First-principles data

Within HSE06@PBE, MoO$_{12}$Te$_{3}$ [R-3] (+0.5% biaxial strain in the (0001) plane) is found to have a calculated smallest direct gap of 3.164 eV. O$_{6}$Pb$_{2}$SnTi [Fm-3m] was studied in SevenNet-0 (machine-learned potential) (remark: without LO-TO splitting), where its highest phonon wavenumber at q = 0 (without LO–TO splitting) equals 766 cm^-1. Within DFT-PBEsol, GeNi$_{4}$Si$_{3}$ [Pm] (+2% uniaxial strain along [010]) is found to have a volume of 12.2 Å^3/atom. Ca$_{2}$HP [P-6m2] (at 6 GPa) was studied in GW (G₀W₀@PBE), where its calculated smallest direct gap equals 3.010 eV. In$_{4}$Ni$_{2}$Tb$_{5}$ [Pbam] was studied in DFT-PBE, where its formation energy per atom equals -0.53 eV per atom. Measurements on TaC (Fm-3m) find a volume of 11.04 Å³/atom (diffraction). rock-salt TaC [Fm-3m] was studied in WC, where its volume equals 11.0 Å^3/atom. When MgTe (phase not stated) is measured, the zone-centre TO phonon is 235 cm⁻¹ (300 K, Raman spectroscopy). Within DFT-PBE, zinc blende magnesium telluride (remark: without LO-TO splitting) is found to have a highest phonon wavenumber at q = 0 (without LO–TO splitting) of 232 cm^-1. Within SevenNet-0 (machine-learned potential), kappa-carbide AlCCo$_{3}$ is found to have a volume of 10.3 Å^3/atom. Mo$_{3}$S$_{4}$Te$_{4}$W [P3m1] was studied in DFT-HSE06 (remark: doubtful: the step to a band edge, which was taken from another method's bands, may not hold here), where its calculated bandgap energy equals 0.00 eV. Within DFT-PBEsol, Hf$_{3}$N$_{8}$V$_{5}$ [Pmm2] is found to have a mean density of states in a window of roughly ±0.4 eV centred on E$_{F}$ of 0.471 states/eV per atom. Within DFT-PBEsol, GaN$_{6}$Sc$_{4}$Y [P4mm] is found to have a formation energy per atom of -1.66 eV per atom. In$_{2}$NSb [P-4m2] was studied in PET-MAD-S 1.6 (machine-learned potential), where its wavenumber of the lowest-lying optical phonon at the Brillouin zone centre (negative if imaginary) equals 19.84 cm^-1.